Computed values

Experimentally, MnLiPO4 (Pnma) has an ordered moment of 4.29 μB (olivine, for Mn). Calculations on olivine MnLiPO₄ with PBE0 yield a Mn spin moment of 4.25 μ_B.
With HSE06, we obtain for green phase CuY₂BaO₅ a calculated minimum direct energy gap of 3.78 eV.
In experiments on In4Te3 (Pnnm), a = 12.756, b = 15.63, c = 4.441 Å (diffraction, on the paper's own axes). Calculations on In4Te3 in Pnnm with r2SCAN yield a cell length a of 12.963 Å and a lattice parameter b of 16.065 Å.
Measurements on Fe2B (I4/mcm) find a formation enthalpy of -71.13 kJ/mol (298 K). Calculations on CuAl2-type Fe₂B with PBE yield a ΔE_f of -0.31 eV/atom.
In experiments on BPO4 (I-4), the volume is 10.38 Å³/atom (diffraction). With rev-vdW-DF2, we obtain for cristobalite-type BPO₄ an atomic volume of 10.5 Å³/atom.
As measured, Nd2Te3 (Pnma) has a volume of 31.72 Å³/atom (153 K, diffraction). Calculations on Nd₂Te₃ in No. 62 with optB88-vdW yield an atomic volume of 32.9 Å³/atom.
Calculations on Co₂ZnO₄ in No. 227 with PBEsol yield an atomic volume of 9.3 Å³/atom.
As measured, ZrB2 (P6/mmm) has a formation enthalpy of -76 kcal/mol. Calculations on AlB2-type ZrB2 in P6/mmm with r2SCAN0 yield a ΔE_f of -1.14 eV/atom.
With PBE0, we obtain for CoRbF₃ in No. 221 an atomic volume of 14.2 Å³/atom.
Experimentally, Cu2CdGeS4 (Pmn21) has a = 7.692, b = 6.555, c = 6.299 Å (diffraction, on the paper's own axes). Calculations on wurtzite-stannite Cu2CdGeS4 in Pmn21 with PBE yield a cell length a of 7.772 Å, a lattice parameter b of 6.616 Å and a lattice parameter c of 6.352 Å.
Experiment gives MnGa4 (Im-3m) a Debye temperature of 389 K (cubic PtHg4 type, calorimetric, relaxation calorimetry). Calculations on MnGa4 in Im-3m with optB88-vdW yield a longitudinal acoustic velocity (v_L) of 5.15 km s⁻¹, a transverse sound velocity v_t of 3.11 km s⁻¹ and a T_D of 393 K.
Calculations on pyrophanite (TiMnO₃) in No. 148 with HSEsol yield a calculated minimum direct energy gap of 3.61 eV.
With PBE, we obtain for layered LiCoO2 in R-3m a calculated minimum direct energy gap of 1.07 eV.
Measurements on V3Ge (Pm-3n) find a bulk modulus of 176.7 GPa (A15, 4 K, adiabatic). Calculations on A15 V₃Ge with PBE yield a K_0 of 185 GPa.
With RPBE, we obtain for Ag₅IO₆ in No. 167 a ΔE_f of -0.04 eV/atom.
Calculations on YNaTe₄O₁₀ in No. 133 (r²SCAN-relaxed geometry) with DD-r2SCANH with spin-orbit coupling yield a calculated minimum direct energy gap of 5.68 eV.